PbO (plumbous oxide) in P2<sub>1</sub>3 | DFT (r2SCAN) | binding energy of a hydrogen-like donor 71.2 meV | orbital radius of a hydrogen-like donor 7.6 Å | static permittivity that screens a point charge 13.3
CsSm2AgSe4 in No. 63 | DFT (r2SCAN) | density 5.99 g/cm³ | energy above competing phases 19 meV/atom
BaCaGaSbO6 in R3, no. 146 | r²SCAN+rVV10 | formation energy -2.48 eV/atom
Zn2Ga2S5 in C2 | DFT (r2SCAN) | density 3.81 g/cm³ | energy above competing phases 19 meV/atom | cohesive energy 3.47 eV/atom
NaGaPO<sub>4</sub>F in C2/c | DFT (r2SCAN) | density 3.95 g/cm³ | energy above competing phases -7 meV/atom | cohesive energy 4.95 eV/atom
Mo<sub>2</sub>Sn<sub>30</sub>Ge<sub>15</sub>Si<sub>15</sub>Bi<sub>2</sub> in P1 | DFT (r2SCAN) | formation energy 0.21 eV/atom
MgYLa<sub>2</sub>O<sub>5</sub>Cl in P2<sub>1</sub>/c | hybrid DFT (HSE06) | calculated band gap 4.76 eV
Ti<sub>4</sub>Ca<sub>2</sub>O<sub>7</sub> in I4/mmm, (101) slab | DFT (r2SCAN) | work function 2.32 eV
monoclinic lanthanum orthotantalate | DD-r²SCANH with spin-orbit coupling | calculated band gap 5.75 eV
Mn<sub>2</sub>WB<sub>4</sub> in Immm | DFT (r2SCAN) | bulk modulus 274 GPa
Ba2C6O in P-3m1 | DFT (r2SCAN) | mean surface energy of the equilibrium shape 0.72 J/m² | share of the equilibrium shape on its main form of face 54 % | flatness of the equilibrium shape 3.83 | elongation of the equilibrium shape 1 | sphericity of the equilibrium shape 0.70 | formation energy of a 5 nm particle -0.571 eV per atom
Lu<sub>2</sub>Si<sub>2</sub>O<sub>7</sub> (lutetium disilicate) in P4<sub>3</sub>2<sub>1</sub>2 | an estimate of Ce³⁺'s light (r²SCAN+U ΔSCF and a learned potential's force constants, scaled to measurement) | estimated energy of Ce³⁺'s 5d-4f emission 3.04 eV